DFT results

When the tetragonal HfO<sub>2</sub>(100)/spinel ZnRh<sub>2</sub>O<sub>4</sub>(110) heterojunction is calculated with r2SCAN+rVV10 with HSE06 band edges, the valence offset (film less substrate) is -2.62 eV and the conduction offset (film less substrate) is 0.753 eV. When In0.1875Al0.8125N/Al0.5625Ga0.4375N on GaN(0001) is calculated with HSE06 + spin-orbit coupling, the electron barrier from the first layer into the second is 0.374 eV and the theoretical second layer's gap is 4.22 eV. When Fm-3m ThO2(110) on I-42d ZnSiAs2(110) is calculated with r2SCAN+rVV10, the work of separation is 1.52 J/m², the shortest distance across is 1.67 Å and the interface dipole is -3.30 eV. When a delafossite PtCoO<sub>2</sub>(0001)/orthorhombic CaZrO<sub>3</sub>(010) stack is calculated with r2SCAN+rVV10 (remark: this method failed a lab check: work of separation), the work of separation is 2.74 J/m². We ran r2SCAN+rVV10 with HSE06 band edges on a PdSe<sub>2</sub>/In2Se3-tet van der Waals heterostructure and found that its electron barrier from the lower sheet into the upper is 0.324 eV. We ran r2SCAN+rVV10 on an α-Th(111)/4H SiC(0001)B stack, lattice match 2 and found that its shortest distance across is 2.49 Å and its interface dipole is -1.94 eV. When an orthorhombic Ba<sub>5</sub>Sb<sub>4</sub>(201)/half-Heusler HoAuSn(110) stack, lattice match 2 is calculated with r2SCAN+rVV10, the work of separation is 1.50 J/m², the shortest distance across is 2.78 Å and the interface dipole is -1.77 eV. When the hexagonal CaIn<sub>2</sub>P<sub>2</sub>(0001)/orthorhombic BaSiO<sub>3</sub>(001) heterojunction is calculated with r2SCAN+rVV10 with HSE06 band edges, the valence offset (film less substrate) is 3.88 eV and the conduction offset (film less substrate) is -1.44 eV. We ran r2SCAN+rVV10 with HSE06 band edges on Pm-3m Sr3BiN(110) on F-43m AgI(110) and found that its valence offset (film less substrate) is 2.23 eV and its conduction offset (film less substrate) is 0.677 eV. When P4/mbm Nb3Si2(110) on Imma Zn2SnO4(010) [spinel (110)] is calculated with r2SCAN+rVV10 (remark: this method failed a lab check: work of separation), the work of separation is 3.82 J/m². We ran r2SCAN+rVV10 on Pmmn TaNi3(100) on I41/amd TbPO4(110) and found that its shortest distance across is 2.06 Å and its interface dipole is 0.848 eV. We ran r2SCAN+rVV10 on a cubic TiW(100) [bcc (100)]/tetragonal Hf<sub>2</sub>Si(001) stack and found that its work of separation is 4.49 J/m², its shortest distance across is 2.61 Å and its contact potential is -1.12 eV. When bilayer Pb<sub>5</sub>S<sub>2</sub>I<sub>6</sub> is calculated with r2SCAN+rVV10, the work of separation is 0.214 J/m², the shear stiffness is 20.0 GPa/nm and the gap between the layers' outermost nuclei is 0.323 Å. We ran r2SCAN+rVV10 on a bcc Li(110)/L10 NbIr(101) stack, lattice match 2 and found that its work of separation is 2.15 J/m², its shortest distance across is 2.60 Å and its contact potential is -1.03 eV. When Pnma Co2Si(100) on Cmc21 Gd3GaO6(110) is calculated with r2SCAN+rVV10 (remark: this method failed a lab check: work of separation), the work of separation is 1.89 J/m². When cubic AuIn<sub>2</sub> (Fm-3m) is calculated with r2SCAN meta-GGA, the shear modulus is 23 GPa and the Young's modulus is 61 GPa. We ran r2SCAN+rVV10 on an α-W(111)/monoclinic CaGa<sub>4</sub>O<sub>7</sub>(20-1) stack (remark: this method failed a lab check: work of separation) and found that its work of separation is 2.59 J/m². We ran HSE06 with r2SCAN's spin-orbit shift on a HfNBr/PtSe<sub>2</sub> van der Waals heterostructure and found that its theoretical lower sheet's gap is 1.74 eV and its theoretical upper sheet's gap is 2.97 eV. We ran r2SCAN meta-GGA on Cu2Sb-type manganese aluminum germanide (P4/nmm) and found that its largest atomic moment is 2.56 μB, its magnetisation is 0.624 T, its size of the spin polarisation at Fermi level is 45 % and its lead of parallel spins over the best other order is 24 meV per magnetic atom. When it is measured, the ordered moment is 1.4 μB (powder, for Mn, neutron diffraction) and the saturation magnetisation is 0.369 T (tetragonal, single crystal, 298 K, magnetization curves). We ran r2SCAN+rVV10 on a tetragonal HfO<sub>2</sub>(100)/tetragonal InGaSb<sub>2</sub>(112) [zincblende (110)] stack and found that its work of separation is 0.971 J/m², its shortest distance across is 1.82 Å and its interface dipole is -1.37 eV. We ran r2SCAN+rVV10 on a pyrochlore Bi<sub>2</sub>Ir<sub>2</sub>O<sub>7</sub>(100)/fcc Cu(100) stack, lattice match 2 and found that its work of separation is 1.40 J/m², its shortest distance across is 1.94 Å and its contact potential is -0.0264 eV. When trigonal CaMg<sub>2</sub>As<sub>2</sub>(10-11) contacted by α-Ta(110) is calculated with r2SCAN+rVV10 with HSE06 band edges (remark: this method failed a lab check: a barrier's change between two metals on one substrate), the electron barrier is 0.205 eV and the hole barrier is 1.64 eV. We ran r2SCAN+rVV10 on a tetragonal PbTiO<sub>3</sub>(100)/tetragonal HgCdTe<sub>2</sub>(100) [zincblende (110)] stack and found that its work of separation is 0.336 J/m², its shortest distance across is 2.32 Å and its interface dipole is -0.368 eV. We ran r2SCAN+rVV10 with HSE06 band edges on rhombohedral CsICl<sub>2</sub>(0001) contacted by cubic Nb<sub>3</sub>Ge(111), lattice match 2 (remark: this method failed a lab check: a barrier's change between two metals on one substrate) and found that its electron barrier is 1.97 eV and its hole barrier is 1.24 eV. When P63/mmc Zr(0001) on Fd-3m Ge(100) is calculated with r2SCAN+rVV10 (remark: this method failed a lab check: work of separation), the work of separation is 3.07 J/m². We ran r2SCAN+rVV10 on R3m NiS(02-21) on F-43m SiGe(110) (remark: this method failed a lab check: work of separation) and found that its work of separation is 1.95 J/m². When bilayer NbS<sub>3</sub> is calculated with r2SCAN+rVV10, the normal stiffness is 60.0 GPa/nm, the shear stiffness is 18.9 GPa/nm and the gap between the layers' outermost nuclei is 2.86 Å. We ran r2SCAN+rVV10 on Fm-3m ScSe(100) on I4/mmm Sr2TiO4(001), fit 2 and found that its shortest distance across is 1.88 Å and its interface dipole is 1.66 eV. We ran r2SCAN+rVV10 with HSE06 band edges on P4/nmm BiOI(001) on Cmcm Ta3N5(001) and found that its valence offset (film less substrate) is -1.95 eV and its conduction offset (film less substrate) is -2.17 eV. We ran r2SCAN+rVV10 on P-4m2 AlInP2(100) [zincblende (110)] on C2/m Gd3BiO3(100) and found that its work of separation is 1.54 J/m², its shortest distance across is 1.81 Å and its interface dipole is 1.64 eV. We ran r2SCAN+rVV10 on monolayer BiOCl on TiC(100) and found that its unrelaxed work of separation is 0.321 J/m², its spacing is 3.17 Å, its work function of the contact is 4.63 eV and its change of vacuum level on adding the sheet is -0.0679 eV. When hexagonal K3As(10-10) on top of cubic Tl2PtCl6(111) is calculated with r2SCAN+rVV10, the work of separation is 0.864 J/m², the shortest distance across is 2.94 Å and the interface dipole is -3.17 eV.